Crystal & Space group & Case & measured & Theory & Remark & Volume [Å³/atom] \\
\hline
Si5C7 & Cm & - & - & PBEsol & - & 10 \\
BiSbO2Te2 & Cmmm & - & - & PBE & - & 25 \\
WV2NbSi8 & Pmmm & pressure: 2 GPa & - & PET-OMat-S (machine-learned potential) & - & 13 \\
AlGaNP & P3m1 & [11-20] axis strained uniaxially by -3% & - & PBE & - & 16 \\
SnAg2Tl2S4 & Ibam & - & - & PBEsol & - & 24 \\
SnGeO2 & Cm & - & - & rev-vdW-DF2 & - & 17 \\
Ga3AsSb2 & Imm2 & - & - & PBE & - & 28 \\
In3AlSb2P2 & Cmm2 & pressure: 3 GPa & - & PET-OMAD-S (machine-learned potential) & - & 27 \\
Ni5Fe2Mn3 & P4/mmm & - & - & PBE & - & 12 \\
GaIn6N2As5 & R3m & - & - & PBE+D4 & - & 24 \\
TlGaS2 & P3m1 & - & - & r²SCAN+D3(BJ) & - & 24 \\
Pt6GeSi2 & P-6 & [0001] axis strained uniaxially by -1% & - & PET-OMat-S (machine-learned potential) & - & 15 \\
InAlN2 & P3m1 & - & - & PET-MAD-S 1.6 (machine-learned potential) & - & 13 \\
NiB & Cmcm & [001] axis strained uniaxially by +0.75% & unstrained NiB (Cmcm): volume = 8.02 Å³/atom (diffraction) & PET-MAD-S 1.6 (machine-learned potential) & - & 8 \\
TiZr2HfO8 & Pmm2 & - & - & PBE & - & 11 \\
HfSn3S8 & I-42m & - & - & SevenNet-l3i5 (machine-learned potential) & - & 22 \\
IrAgCd4Al2 & R3m & at 10 GPa & - & PBEsol & - & 17 \\
In2O3 & P3121 & (11-20) in-plane biaxial strain of -0.5% & unstrained In2O3 (R-3c): volume = 12.61 Å³/atom (diffraction) & r2SCAN & - & 12 \\
Ga2InBN4 & Pm & - & - & PBE & - & 11 \\
Ge2Ga2Te5 & P-3m1 & - & - & rVV10 & - & 29 \\
Nb2AlLiO6 & Pmm2 & - & - & MACE-MPA-0 (machine-learned potential) & - & 12 \\
VRuSi & F-43m & - & - & MACE-MPA-0 (machine-learned potential) & - & 16 \\
Mg2AsBr & R3m & pressure: 4 GPa & - & PBE+D3(BJ) & - & 25 \\
Sc7Mg & P-6m2 & (0001) in-plane biaxial strain of -1.2% & - & PET-OMat-S (machine-learned potential) & - & 24 \\
NbSi3C4 & P3m1 & - & - & PW91 & - & 11 \\
Mo3WS7Se & P3m1 & - & - & GFN1-xTB (tight binding) & doubtful: it relaxed to a cell whose proportions differ from the given one's by over 8% & 18 \\
Rb2Mg2SbBi & P4mm & [001] axis strained uniaxially by +2% & - & PBE & - & 36 \\
InCu2ScO4 & C2/m & (010) in-plane biaxial strain of -3% & - & SevenNet-l3i5 (machine-learned potential) & - & 13 \\
MnSnBa2O6 & P4/mmm & - & - & SevenNet-l3i5 (machine-learned potential) & not the ground state & 14 \\
AlGa3InN5 & Cm & - & - & GFN1-xTB (tight binding) & - & 14 \\
GaInSbCl & P3m1 & pressure: 3 GPa & - & rev-vdW-DF2 & - & 24 \\
In3AlSb2As2 & Cmm2 & pressure: 3 GPa & - & LDA & - & 28 \\